Simulation summary

BEEF-vdW predicts that S substituting for O (4-fold site) in BaCoSe2O8 (R-3) (1 in 24) has a calculated widest gap in the density of states around EF of 0.900 eV and a calculated ε(lowest unoccupied) − ε(highest occupied) of 0.900 eV.

DD-RSH-CAM predicts that a neutral S vacancy (site 6 of 6) in HfZrPtS6 (P3m1) (36-atom cell) (remark: doubtful: the moment doesn't fit the electron count, so bands are partly filled on this k-mesh) has a calculated widest gap in the density of states around EF of 0.334 eV, a calculated ε(lowest unoccupied) − ε(highest occupied) of 0.000 eV, a total spin moment per cell of 1.5 μ_B and a highest spin moment of any atom of 0.165 μ_B.

PBE0 predicts that an In substitutional on Ga (InGa) in hexagonal YGaO3 (P63cm) (1-in-6 replacement) has a calculated widest gap in the density of states around EF of 5.213 eV and a calculated ε(lowest unoccupied) − ε(highest occupied) of 5.213 eV.

HSE06 predicts that a Cd substitutional on Zn (CdZn) in ZnTe (Cd doping level: 6.25%) has a calculated widest gap in the density of states around EF of 2.094 eV and a calculated ε(lowest unoccupied) − ε(highest occupied) of 2.094 eV. Experiment gives undoped ZnTe (sphalerite, F-43m) a band gap of 2.25 eV (at Γ).

rVV10 gives a S substitutional on Te (STe) (3-fold site) in AgTe3I (Pmna) (1-in-24 replacement) a calculated widest gap in the density of states around EF of 0.909 eV and a calculated ε(lowest unoccupied) − ε(highest occupied) of 0.909 eV.

LDA gives neutral Zn on the Te site (ZnTe) in Cd2ZnS2Te (Cm) (36 atoms/cell) a calculated widest gap in the density of states around EF of 0.456 eV and a calculated ε(lowest unoccupied) − ε(highest occupied) of 0.456 eV.

r2SCAN predicts that a Cd substitutional on Tl (CdTl) (site 2 of 2) in YTl2InBr6 (R3) (1-in-6 replacement) has a calculated widest gap in the density of states around EF of 1.373 eV and a calculated ε(lowest unoccupied) − ε(highest occupied) of 0.667 eV.

r2SCAN+D3(BJ)-ATM gives a Ti substitutional on Bi (TiBi) in LuBiO3 (Pnma) (Ti doping level: 12.5%) (remark: doubtful) a calculated widest gap in the density of states around EF of 1.187 eV.

HISS predicts that Ca4Bi2O (I4/mmm) has a calculated widest gap in the density of states around EF of 1.738 eV and a calculated ε(lowest unoccupied) − ε(highest occupied) of 1.738 eV.

r2SCAN predicts that an Ag substitutional on Sc (AgSc) in rhombohedral ScCuO2 (Ag doping level: 25%) has a calculated widest gap in the density of states around EF of 2.350 eV and a calculated ε(lowest unoccupied) − ε(highest occupied) of 0.000 eV. In experiments on undoped ScCuO2 (3-layer polytype, R-3m), the optical gap is 3.88 eV (powder, UV-vis absorption spectra).

MVS predicts that InAl5As2Sb4 (P3m1) has a calculated widest gap in the density of states around EF of 0.963 eV and a calculated ε(lowest unoccupied) − ε(highest occupied) of 0.963 eV.

DD-RSH-CAM predicts that a Cd substitutional on Zn (CdZn) in Cs2ZnSi (Cmcm) (1-in-8 replacement) has a calculated widest gap in the density of states around EF of 1.194 eV and a calculated ε(lowest unoccupied) − ε(highest occupied) of 1.194 eV.

HSE06+SOC gives a Sc substitutional on Y (ScY) in YAG (Y3Al5O12) (1-in-12 replacement) a calculated widest gap in the density of states around EF of 6.183 eV and a calculated ε(lowest unoccupied) − ε(highest occupied) of 6.183 eV. As measured, undoped Y3Al5O12 (garnet, Ia-3d) has a band gap of 6.5 eV (298 K).

PBEsol gives a H substitutional on O (HO) (site 3 of 3) in beta-Lu2Si2O7 (1-in-28 replacement) a calculated widest gap in the density of states around EF of 2.961 eV and a calculated ε(lowest unoccupied) − ε(highest occupied) of 0.874 eV. In experiments on undoped Lu2Si2O7 (C2/m), the optical gap is 7.15 eV (10 K, exciton peak in synchrotron VUV luminescence excitation).

DD-RSH-CAM gives Li5NbO5 (C2/c) a calculated widest gap in the density of states around EF of 7.522 eV and a calculated ε(lowest unoccupied) − ε(highest occupied) of 7.522 eV.

WC predicts that a neutral Al vacancy (site 1 of 2) in Ga5Al3P8 (Pmm2) (32-atom cell) has a calculated widest gap in the density of states around EF of 0.933 eV and a calculated ε(lowest unoccupied) − ε(highest occupied) of 0.000 eV.

HSE06 gives a Pb substitutional on Al (PbAl) in Al2B5N7 (C2) (1-in-6 replacement) a calculated widest gap in the density of states around EF of 3.284 eV, a calculated ε(lowest unoccupied) − ε(highest occupied) of 0.952 eV, a total spin moment per cell of 1 μ_B and a highest spin moment of any atom of 0.169 μ_B.

DD-RSH-CAM gives a neutral O monovacancy (VO) (next to 1 Ge and 2 Ti) in TiGeO4 (P21212) (24 atoms/cell) a calculated widest gap in the density of states around EF of 3.408 eV and a calculated ε(lowest unoccupied) − ε(highest occupied) of 3.408 eV.

HSE06 predicts that a neutral O monovacancy (VO) (next to 2 Sn and 1 Zn) in Sn2ZnO3 (Pmn21) (24 atoms/cell) has a calculated widest gap in the density of states around EF of 1.300 eV and a calculated ε(lowest unoccupied) − ε(highest occupied) of 1.300 eV.

optB86b-vdW predicts that an In substitutional on Si (InSi) in Mg2SiO4 (P-3m1) (In doping level: 25%) has a calculated widest gap in the density of states around EF of 3.752 eV and a calculated ε(lowest unoccupied) − ε(highest occupied) of 0.000 eV. Experiment gives undoped Mg2SiO4 (forsterite, Pnma) a band gap of 8.8 eV.

LDA predicts that a Mn substitutional on Al (MnAl) (site 2 of 3) in Ga4Al3N7 (Cm) (Mn doping level: 11.1%) (remark: doubtful) has a calculated widest gap in the density of states around EF of 1.142 eV.

r2SCAN predicts that a Pt substitutional on Hg (PtHg) in cinnabar-type HgSe (1-in-12 replacement) has a calculated widest gap in the density of states around EF of 0.491 eV and a calculated ε(lowest unoccupied) − ε(highest occupied) of 0.491 eV. When undoped HgSe (F-43m) is measured, the band gap is 0.0 eV (zero-gap material).

HSE06 gives a Sn substitutional on P (SnP) (4-fold site) in MgP4 (P21/c) (1-in-32 replacement) a calculated widest gap in the density of states around EF of 0.657 eV, a calculated ε(lowest unoccupied) − ε(highest occupied) of 0.657 eV, a total spin moment per cell of 1 μ_B and a highest spin moment of any atom of 0.193 μ_B.

HISS predicts that ordered Hg0.5Zn0.5Se0.25Te0.75 (P-4m2) has a calculated widest gap in the density of states around EF of 0.956 eV and a calculated ε(lowest unoccupied) − ε(highest occupied) of 0.956 eV.